Simulation summary

We ran DFT (PBEsol) on Sr₂Hg₄CdTl intermetallic [No. 166] and found that its volume is 26 Å³/atom.
We ran DFT-LDA on w-boron nitride [No. 186] (uniaxial strain ε = -1.5% along [0001]) and found that its volume is 6 Å³/atom. As measured, unstrained BN (F-43m) has a volume of 5.91 Å³/atom (diffraction).
We ran DFT (PBE) on hafnium vanadium nickel silicide (HfVNiSi₄) [No. 63] and found that its volume is 14 Å³/atom.
We ran DFT (PBE) on Ru₄Pt intermetallic [No. 164] and found that its volume is 14 Å³/atom.
We ran DFT-LDA on Ag₅NiSn₂ intermetallic [No. 25] and found that its volume is 17 Å³/atom.
When ordered ZnTe₀.₂₅Se₀.₇₅ [No. 215] (pressurized to 4 GPa) is calculated with Stillinger-Weber (force field), the volume is 23 Å³/atom.
We ran MACE-MPA-0 (machine-learned potential) on Pt2Ge [P63/mmc] (remark: doubtful: it relaxed to a cell whose proportions differ from the given one's by over 8%) and found that its volume is 16 Å³/atom.
When AlH₃ (aluminum hydride) [No. 167] (uniaxial strain ε = -2% along [0001]) is calculated with DFT-LDA, the volume is 8 Å³/atom. When unstrained AlH3 (Pnnm) is measured, the volume is 9.52 Å³/atom (293 K, diffraction).
When ordered PtS₀.₅Se₁.₅ [No. 12] is calculated with GFN1-xTB (tight binding), the volume is 19 Å³/atom.
When AuCuSnBi intermetallic [No. 156] is calculated with DFT (PBEsol), the volume is 22 Å³/atom.
We ran PET-OMat-S (machine-learned potential) on NiIn2 [Fm-3m] and found that its volume is 20 Å³/atom.
We ran DFT (PBEsol) on platinum palladium silicide (PtPd₃Si₄) [No. 38] and found that its volume is 14 Å³/atom.